{"compound": "WTaS4", "space_group": "P-6m2", "system": "at 1.5 GPa", "method": "optB88-vdW", "volume per atom [Å^3/atom]": 18.6}
{"compound": "rhombohedral Cd2Ge2N3Cl3", "space_group": "#146", "method": "SevenNet-0 (machine-learned potential)", "volume per atom [Å^3/atom]": 17.4}
{"compound": "tetragonal RbSr3AsSe2", "space_group": "#123", "system": "-3% biaxial strain in the (001) plane", "method": "GGA-PBEsol", "volume per atom [Å^3/atom]": 33.8}
{"compound": "cubic perovskite calcium metastannate", "space_group": "#221", "method": "PET-OMAD-S (machine-learned potential)", "volume per atom [Å^3/atom]": 13.0, "experimental value": "volume = 10.97 Å³/atom (diffraction)"}
{"compound": "orthorhombic TiSi2O6", "space_group": "#21", "method": "GGA-PBE", "volume per atom [Å^3/atom]": 16.0}
{"compound": "cubic Sn5C3", "space_group": "#215", "method": "r2SCAN+D3(BJ)", "volume per atom [Å^3/atom]": 20.1}
{"compound": "MnCo7", "space_group": "Cmm2", "system": "+1% uniaxial strain along [100]", "method": "MEAM (force field)", "volume per atom [Å^3/atom]": 11.1}
{"compound": "rhombohedral HfNbC2", "space_group": "#166", "method": "GGA-PBE", "volume per atom [Å^3/atom]": 11.9}
{"compound": "hexagonal AgAl4", "space_group": "#187", "system": "-1% biaxial strain in the (11-20) plane", "method": "GGA-PBEsol", "volume per atom [Å^3/atom]": 16.2}
{"compound": "orthorhombic GeSi2O6", "space_group": "#21", "system": "+1% uniaxial strain along [010]", "method": "GGA-PBEsol", "volume per atom [Å^3/atom]": 14.7}
{"compound": "TaMnZnAl9", "space_group": "P-6m2", "method": "GGA-PBE", "volume per atom [Å^3/atom]": 16.4}
{"compound": "PdAuPb4", "space_group": "I422", "system": "+2.4% biaxial strain in the (001) plane", "method": "PET-MAD-S 1.6 (machine-learned potential)", "volume per atom [Å^3/atom]": 25.5}
{"compound": "orthorhombic Re3B", "space_group": "#63", "system": "+1% uniaxial strain along [010]", "method": "PET-OMat-S (machine-learned potential)", "volume per atom [Å^3/atom]": 12.6, "experimental value": "unstrained Re3B (Cmcm): volume = 12.21 Å³/atom (diffraction)"}
{"compound": "PtSb2", "space_group": "P-3m1", "method": "PBE+D3(BJ)", "volume per atom [Å^3/atom]": 23.1, "experimental value": "PtSb2 (Pa-3): volume = 22.28 Å³/atom (diffraction)"}
{"compound": "monoclinic MgZn2Te3", "space_group": "#8", "system": "+3% uniaxial strain along [100]", "method": "GGA-PBEsol", "volume per atom [Å^3/atom]": 30.0}
{"compound": "rhombohedral Zr2W2C3", "space_group": "#160", "system": "+0.5% biaxial strain in the (0001) plane", "method": "r²SCAN", "volume per atom [Å^3/atom]": 12.8}